At the r2SCAN level, Ca$_3$Be$_2$(HPO$_4$)$_2$(PO$_4$)$_2$·4H$_2$O in P$\bar{1}$, no. 2 shows a static dielectric constant of 7.2.
At the r2SCAN level, lithium azide in C2/m, no. 12 shows a strongest infrared line of 2215 cm-1, a strongest infrared line's intensity of 1276 km/mol, a total infrared intensity of 2325 km/mol and a highest polar longitudinal frequency of 2302 cm-1.
At the r2SCAN level, Pr3RuO7 in Amm2 shows a highest phonon frequency of 719 cm-1.
At the r2SCAN level, SbP$_2$O$_6$F in C2/c, no. 15 (remark: has imaginary modes; without LO-TO splitting) shows a highest zone-center phonon of 1306 cm-1.
According to r2SCAN, LaAgTa2O7 in I-4m2 has a powder d of 1.25 pm/V, a largest d with pump and harmonic polarised alike of 1.71 pm/V and a Miller ratio of 0.033 pm/V.
According to r2SCAN, low-temperature argyrodite Li$_6$PS$_5$I (remark: signs depend on the cell's orientation) has a piezoelectric stress coefficient (e11) of 0.24 C/m², a piezoelectric stress coefficient (e12) of -0.21 C/m², a piezoelectric stress coefficient (e13) of -0.07 C/m², a piezoelectric stress coefficient (e15) of 0.11 C/m², a piezoelectric stress coefficient (e24) of 0.18 C/m² and a piezoelectric stress coefficient (e26) of -0.23 C/m².
According to r2SCAN, MgZr$_4$N$_5$ in I4/m, no. 87 has a volume of 11.8 Å³/atom.
Measurements on LiCoPO4 (Pnma) find a volume of 10.12 Å³/atom (298 K, diffraction). At the r²SCAN+U level, LiCoPO4 in C2/c shows a volume of 9.8 Å³/atom.